Computed values

Experimentally, AlN (P63mc) has a band gap of 6.19 eV (7 K). With PW91, we obtain for AlN a calculated lowest direct band-gap energy E_dir of 4.213 eV.

Calculations on TaRhRu2 (P4/mmm, no. 123) with LDA yield an average volume per atom of 14.1 Å³ per atom.